Calculated properties

Crystal; Symmetry; Case; Theory; Remark; Result; lab value
scheelite lanthanum niobate; -; -; r²SCAN; -; volume 14 Å³ per atom; LaNbO4 (C2/c): volume 13.85 Å³/atom (diffraction)
Cs2MnSe2; P42/m; -; r2SCAN+rVV10, with faces that a learned potential relaxed and DFT didn't; -; formation energy of a 5 nm particle, from slabs that a learned potential relaxed and DFT didn't -1.184 eV per atom; -
LiMg7Hg23BS32; Cm, #8; -; HSEsol; -; energy of formation -0.6 eV per atom; -
La4GeN2(021) surface; Cmcm, #63; -; r²SCAN; perhaps lowered by a distortion; surface energy 0.7 J/m²; -
RbHTe2O6F2; P1, #1; -; HSE06; -; "theoretical least direct gap 4.61 eV; theoretical band gap with spin-orbit coupling 4.41 eV"; -
TiSi5O12; C2; interstitial H; r2SCAN, against HSE06's band edges; -; "defect's donor level, below the conduction-band bottom 1.73 eV; defect's deepest level, from the nearer band edge 1.73 eV; defect's acceptor level, above the valence-band top 4.95 eV; formation energy of interstitial H⁺ at the valence-band top, from H2 gas -2.45 eV"; -
NbVO5; P4/n; (001) surface; r2SCAN+U+rVV10; -; ionization potential 9.1 eV; -
ZrPt6Sn(311) surface; Fm-3m, #225; -; r²SCAN; -; surface energy 1.9 J/m²; -
2H-germanium carbide(10-10) surface; -; -; r2SCAN+rVV10; -; "semilocal electron affinity 2.62 eV; semilocal ionisation energy 5.29 eV"; -
Fe3AlB4(111) surface; Pmmm, #47; slab: large; RPBE; -; "adsorption energy of H by RPBE -0.50 eV; adsorption energy of N by RPBE -0.61 eV; adsorption energy of H less that of N by RPBE 0.11 eV"; -
Ag15InAl16Te8S24; P1, #1; -; r2SCANh; -; "theoretical band gap with spin-orbit coupling 1.94 eV; density 4.37 g/cm³"; -
SbAs3O6; P212121, #19; -; r2SCAN+rVV10; -; "Debye mean of the sound speeds 2.21 km/s; highest sound speed in any direction 5.06 km/s; lowest sound speed in any direction 1.58 km/s; acoustic impedance of a polycrystal 16.4 MRayl; least lattice thermal conductivity at 300 K by Cahill's model 0.66 W/(m K)"; -
K2PdAu2; Cmce; -; optB86b-vdW; -; "density 7.38 g/cm³; energy above competing phases 22 meV/atom; states at Fermi level 0.25 per eV per atom"; -
KTl3Cr2V2Cl10F2; P1, #1; -; r²SCAN; -; "largest atomic moment 3.06 μB; magnetisation 0.00 T; lead of parallel spins over the best other order -9 meV per magnetic atom"; -
dysprosia (Dy2O3); Pbcn, #60; (111)-oriented surface; r²SCAN; -; surface energy 1.5 J/m²; -
CsPd4As2; Cmmm, #65; -; r²SCAN; -; volume 22 Å³ per atom; -
Lu2Hf3(100) surface; P21/m, #11; -; r²SCAN; -; surface energy 1.5 J/m²; -
CaCd2ZnO4; R-3m, #166; -; r²SCAN; -; "density 6.65 g/cm³; energy above competing phases 71 meV/atom; cohesive energy 3.90 eV/atom"; -
Hf5Ta2C6O2(0001) surface; R-3m, #166; -; r²SCAN; -; surface energy 0.1 J/m²; -
CeMg16Si7O32; P-43m, #215; -; r2SCAN0; -; net moment 0.0 μB per atom; -
ScVRu2(100) surface; P4/mmm, #123; -; r²SCAN; -; surface energy 2.5 J/m²; -
Ru4Al2Si; Pnma, #62; -; r²SCAN; -; volume 13 Å³ per atom; -
Heusler Rh2MnSn(221) surface; Fm-3m, #225; -; r²SCAN; -; work function 4.3 eV; -
ordered Mg0.8Hg0.2S; I-4, #82; P dopant on a S site; r2SCAN, against HSE06's band edges; -; "defect's donor level, below the conduction-band bottom 2.16 eV; defect's acceptor level, above the valence-band top 1.54 eV; defect's deepest level, from the nearer band edge 1.54 eV; peak energy of the acceptor's emission 1.35 eV; defect's classical barrier to capture 0.86 eV"; -